According to DFT-PBEsol, ordered Cs0.5Rb0.5LiHgTe2 [Cmm2, No. 35] has a compression modulus of 16 GPa. According to rVV10, S1 Se4 Te1 Zr3 [Cm, No. 8] (remark: doubtful: the gap is so narrow that the bands may be inverted) has a direction-averaged hole mass mh (harmonic mean) of 0.248 m_e. At the mTASK level, As1 Cs1 P2 Zn4 [P4/mmm, No. 123] shows a me* of 0.22 m_e. At the hybrid DFT (HSE06) level, ordered Ti0.5Zr0.5GeAs [P4mm, No. 99] shows an E_form of -0.71 eV per atom. At the r2SCAN+D3(BJ) level, 3R-WSe2 shows a frequency of the lowest Γ-point optical mode (negative values denote imaginary frequencies) of 177.1 1/cm, an orientation-averaged phonon thermal conductivity at 300 K of 39.33 W m⁻¹ K⁻¹, a κL perpendicular to c at 300 K of 57.66 W m⁻¹ K⁻¹, a c-axis component of the lattice thermal conductivity tensor at 300 K of 2.650 W m⁻¹ K⁻¹ and a lattice thermal conductivity (κxx + κyy + κzz)/3 at 300 K with one isotope per element of 42.20 W m⁻¹ K⁻¹. In the lab, WSe2 (P63/mmc) shows a thermal conductivity of 40 W/(m K) (in the basal plane, 295 K, time-domain thermoreflectance) and a thermal conductivity of 2.45 W/(m K) (along c, 295 K, time-domain thermoreflectance). According to PET-OMat-S+D3(BJ) (machine-learned potential), Be1 Bi1 Na1 [P6_3/mmc, No. 194] has an E_form of 0.06 eV per atom. According to rVV10, Cl6 Li2 Re1 [R-3, No. 148] (remark: without LO-TO splitting) has an ω_max(Γ) of 326 1/cm. At the DFT-PBEsol level, Pd1 Ti2 Zr1 [P4/mmm, No. 123] shows an average volume per atom of 17.1 A^3/atom. According to r2SCAN+D3(BJ), Nb1 S8 Ta2 Ti1 [Pmm2, No. 25] has an average volume per atom of 19.6 A^3/atom. At the vdW-DF-cx level, 3R-TaSe2 [R3m] shows an average volume per atom of 21.6 A^3/atom. When TaSe2 (P63/mmc) is measured, the volume is 21.67 Å³/atom (diffraction). According to DD-RSH-CAM, Be1 Cd2 S4 Zn1 [R3m, No. 160] (uniaxial [11-20] strain of -2.4%) has a theoretical VBM–CBM gap of 3.00 eV. At the GW (G0W0 from r2SCAN) level, ordered MgSe0.5Te0.5 [I-42d, No. 122] (-0.75% (100) biaxial strain) shows a theoretical minimum direct energy gap of 3.972 eV. According to DFT (r2SCAN), BaLaTe2 [R-3m] (+2% biaxial strain in the (0001) plane) has a relative change in the (0001) interplanar spacing of -2.154 %. According to DFT-PBEsol, Ba1 Cd1 O1 Po1 [P6_3mc, No. 186] has a theoretical VBM–CBM gap of 0.73 eV. According to DFT-PBEsol, Ta3MoW4 [Cmmm] has an average volume per atom of 16.2 A^3/atom. According to DFT (r2SCAN), ordered Zn0.75Cd0.25AlAsO [P1, No. 1] has an average volume per atom of 17.0 A^3/atom. According to GFN1-xTB (tight binding), Ge3C [P3m1] has an average volume per atom of 18.6 A^3/atom. At the PET-MAD-S 1.6 (machine-learned potential) level, Nb3 Ru1 [Fm-3m, No. 225] shows an E_form of -0.20 eV per atom. At the hybrid DFT (HSE06) level, Pb1 Se2 Sn2 Te1 [P3m1, No. 156] (remark: doubtful: the gap is so narrow that the bands may be inverted) shows a me* of 0.11 m_e. At the DFT (r2SCAN) level, ordered Ga0.5Al0.5N [R-3m, No. 166] (at p = 1.5 GPa) shows a frequency of the lowest Γ-point optical mode (negative values denote imaginary frequencies) of 194.3 1/cm. According to sX-LDA, ordered In0.5Ga0.5Sb [P3m1, No. 156] has a theoretical VBM–CBM gap of 0.00 eV. In the lab, In0.5Ga0.5Sb (alloy, F-43m) shows a band gap of 0.43 eV. According to DFT (LDA), N2 Sc1 Y1 [Cmmm, No. 65] (with the lattice vectors of ScInN2) has a N(E) within ~0.4 eV of EF of 0.062 states/eV per atom. At the DFT (r2SCAN) level, CaFeF6 [R-3] (remark: doubtful: two programs disagree under PBEsol) shows an average volume per atom of 14.0 A^3/atom. According to PBEsol0, Bi1 Ga1 Mg2 O6 [R3, No. 146] (-4.5% (10-10) biaxial strain) has a theoretical minimum direct energy gap of 3.996 eV, a total energy per atom referenced to zero strain of 45.87 meV/atom and an avg. in-plane stress (+ = tension) of -15.55 GPa. According to TASK, ordered Mg0.5Cd0.5S [R3m, No. 160] (uniaxial [0001] strain of +1%) has a theoretical minimum direct energy gap of 3.535 eV. At the DFT-PBEsol level, La2PtCu [Amm2] (remark: without LO-TO splitting) shows an ω_max(Γ) of 136 1/cm. According to DD-r2SCANH, epsilon-Bi2O3 [Pccn] (+1.5% biaxial strain in the (100) plane) has a theoretical VBM–CBM gap of 3.97 eV. As measured, unstrained Bi2O3 (P21/c) has a band gap of 2.9 eV. At the DFT (r2SCAN) level, Li2S [Pnma] (-1% biaxial strain in the (100) plane) (remark: without LO-TO splitting) shows an ω_max(Γ) of 482 1/cm. When unstrained Li2S (Fm-3m) is measured, the highest zone-centre phonon is 373 cm⁻¹ (powder, Raman spectroscopy). At the DFT-PBEsol level, Pb3 S2 Se4 Sn3 [P-3m1, No. 164] (uniaxial [1-100] strain of +0.75%) (remark: without LO-TO splitting) shows an ω_max(Γ) of 224 1/cm. At the DFT-PBEsol level, C1 Hf1 N2 Nb3 [Imm2, No. 44] shows an average volume per atom of 12.3 A^3/atom. According to MACE-MPA-0 (machine-learned potential), As1 Ni5 Si1 [P4/mmm, No. 123] (remark: without LO-TO splitting) has an ω_max(Γ) of 300 1/cm. According to DFT (r2SCAN), Al4P3As [R3m] (at 8 GPa) has an a of 3.804 Å, a c-axis lattice parameter of 37.28 Å, a theoretical density of 2.940 g/cm3, a mean nearest-neighbour distance of 2.318 Å, a min. As–1NN distance of 2.359 Å and a longest As bond length in the first coordination shell of 2.385 Å.